Compound	Symmetry	System	Method	Remark	Result	measured
Mn₂SrBa₂O₈	#166	under biaxial strain of +1.5% in the (0001) plane	DFT-HSE06	without LO-TO splitting	highest Γ-point phonon frequency 895 cm-1	-
RhPS	#198	-	r2SCAN-L	-	formation energy per atom -0.79 eV per atom	-
Zr6WPt	I4/mmm	at 3 GPa	PET-OMAD-S (machine-learned potential)	-	frequency of the lowest Γ-point optical mode (negative values denote imaginary frequencies) 97.55 cm-1	-
Li2CaThTe4	P2/m	-	DFT-PBEsol	-	frequency of the lowest Γ-point optical mode (negative values denote imaginary frequencies) 43.80 cm-1	-
ordered ZrSi₀.₅Ge₀.₅O₄	#119	-	HSE06+BSE	-	exciton binding energy (lowest direct state) 0.840 eV; spectral position of the lowest-energy bright exciton 5.897 eV; real part of the complex refractive index at 589 nm with excitonic effects 2.073	-
monoclinic Ga2S3	Cc	-	DFT-r2SCAN	-	theoretical direct band gap 2.329 eV	band gap 3.05 eV (monoclinic, single crystal, 300 K, thermoreflectance)
PtSiP₂	#115	with the lattice vectors of NiSiP₂	DFT (LDA)	-	DOS near EF (about ±0.2 eV) 0.275 states/eV per atom; avg. Fermi velocity vF 6.147 10⁵ m/s	-
PtNiPd₄Ru₂Ge₄	#121	-	DFT-PBEsol	-	transverse sound velocity vt of the polycrystalline aggregate 1.752 km s⁻¹; ΘD (elastic) 241.0 K	-
AuGaTe2	P1	+1% biaxial strain in the (001) plane, other dimensions held	HSE06+D3(BJ)	-	theoretical E_gap 0.96 eV	-
Mo₂CuYO₈	#2	-	DFT-HSE06	-	effective mass of electrons 1.42 m_e	-
PdLiCsO₂	#12	-	mBEEF	-	average volume per atom 18.8 A^3/atom	-
Pt₃GeSe₄Te₄	#8	-	rVV10	doubtful: the cell and its end members may not have kept one structure	mixing enthalpy with respect to P21/m PtSeTe and P21/m GeSeTe 0.999 meV atom⁻¹	-
CdLiKS₂	#119	with the lattice vectors of KLiZnS₂	DFT-HSE06	-	theoretical direct band gap 3.357 eV	-
β′-MoO3	P21/c	-	DFT-PBEsol	-	orientationally averaged electronic relative permittivity εr,∞ 6.195; n_avg (long-wavelength limit, mean over directions) 2.489	MoO3 (Pnma): electronic permittivity 5.7, refractive index 2.3
PbVO₂	#166	-	DFT-PBEsol	-	formation energy per atom -1.61 eV per atom	-
Ga₂Te₂Se	#8	-	HSE06+D3(BJ)	-	theoretical E_gap 0.79 eV	Ga2Te2Se (defect zincblende with ordered vacancy planes, F-43m): band gap 1.22 eV (optical transmission and reflectance)